[LDA] HgS (P3221, no. 154) (remark: doubtful: it relaxed to a cell whose proportions differ from the given one's by over 8%): theoretical bandgap = 0.52 eV; vs observed: band gap 2.1 eV (red form)
[PBE] MgZrRuZn (F-43m): theoretical bandgap = 0.00 eV
[PBE0] GaN: theoretical bandgap = 3.93 eV; vs observed: band gap 3.45 eV (wurtzite, 298 K)
[mBJ] rutile SnO2 (P42/mnm, no. 136), -1% biaxial strain in the (001) plane: theoretical bandgap = 2.95 eV; vs observed: unstrained SnO2 (rutile, P42/mnm): band gap 3.7 eV
[HSE06@PBE] Hf3Si3N8 (C2, no. 5), at 5 GPa: theoretical bandgap = 2.99 eV
[PBEsol] Zr3PtSi4 (Pm, no. 6): theoretical bandgap = 0.00 eV
[HSE06@PBE] Ga4TeSe3 (P3m1), +1.5% uniaxial strain along [1-100], other dimensions held: theoretical bandgap = 0.94 eV
[PBE+D3] ordered Cs1.5K0.5AgSb (Pm, no. 6), +3% biaxial strain in the (001) plane, other dimensions held: theoretical bandgap = 0.97 eV
[LDA] ordered Hf0.5Ti0.5S2 (P2/m, no. 10): theoretical bandgap = 0.00 eV
[LAK] K2HfMoS6 (P4/mmm), at 6 GPa: theoretical bandgap = 0.00 eV
[PBE+D3(BJ)] HfS3 (P21/m, no. 11), -1% uniaxial strain along [001]: theoretical bandgap = 1.04 eV; vs observed: unstrained HfS3 (monoclinic P2_1/m, P21/m): band gap 2.45 eV (single crystal, UV-VIS absorption)
[HSE06] ordered In0.25Ga0.75BO3 (R32, no. 155): theoretical bandgap = 4.10 eV
[PBE] V3ReS4Se4 (P-6m2, no. 187): theoretical bandgap = 0.00 eV
[r2SCAN+D3(BJ)-ATM] Mg2CdZn2Te5 (Imm2): theoretical bandgap = 1.99 eV
[HSE06] AlTaO4 (Cmmm, no. 65): theoretical bandgap = 3.43 eV
[PBE] Hf3NbO8 (P-4m2): theoretical bandgap = 0.00 eV
[WC] RuCuAl2 (Cmme, no. 67), +2.4% uniaxial strain along [100], other dimensions held: theoretical bandgap = 0.00 eV
[HSE06@PBE] ordered W0.75Mo0.25S1.75Se0.25 (P3m1, no. 156), -1.5% uniaxial strain along [1-100]: theoretical bandgap = 1.17 eV
[PBE] AgCl (P63/mmc, no. 194): theoretical bandgap = 1.51 eV; vs observed: AgCl (phase not stated): band gap 3.2 eV (50 K)
[r2SCAN] ordered AlP0.5As0.5 (P3m1, no. 156), +1.5% uniaxial strain along [11-20]: theoretical bandgap = 1.58 eV
[r2SCAN] ordered Sr0.5Ca0.5Hf0.5Ti0.5O3 (F-43m, no. 216): theoretical bandgap = 2.93 eV
[PBE] Pd3Nb2S8 (Pbam): theoretical bandgap = 0.67 eV
[PBE] IrPtSi2 (P21/m), +1.5% biaxial strain in the (010) plane, other dimensions held: theoretical bandgap = 0.00 eV
[PBE0@PBE] hexagonal GeSb4Te7 (P-3m1, no. 164) (remark: doubtful: the step to a band edge, which was taken from another method's bands, may not hold here): theoretical bandgap = 0.71 eV; vs observed: GeSb4Te7 (amorphous): optical gap 0.5 eV (film, optical transmission)
[PBEsol] ordered Si0.5Ge0.25Sn0.25 (P-4m2, no. 115), -3% uniaxial strain along [001], other dimensions held (remark: doubtful: the gap is so narrow that the bands may be crossed or inverted): theoretical bandgap = 0.10 eV
[PBE] Ti4CN3 (Cmmm, no. 65), -0.5% biaxial strain in the (100) plane: theoretical bandgap = 0.00 eV
[PBE0@PBE] Mg2ZrSnO6 (I4/m, no. 87): theoretical bandgap = 4.49 eV
[HSE06@PBE] ordered Sn0.5Si0.5P (R3m, no. 160): theoretical bandgap = 1.04 eV
[PBEsol] Ni6SbSe2 (I4mm, no. 107): theoretical bandgap = 0.00 eV
[SCAN] LaCuOSe (P4/nmm, no. 129), +1% biaxial strain in the (110) plane: theoretical bandgap = 1.87 eV; vs observed: unstrained LaCuOSe (P4/nmm): band gap 2.8 eV (powder, diffuse reflectance absorption edge)
[MS2] SrC2N2Se2 (C2/c, no. 15), -2.4% uniaxial strain along [001]: theoretical bandgap = 3.57 eV
[PBEsol] Pb3Se2Te (I4/mmm, no. 139): theoretical bandgap = 0.19 eV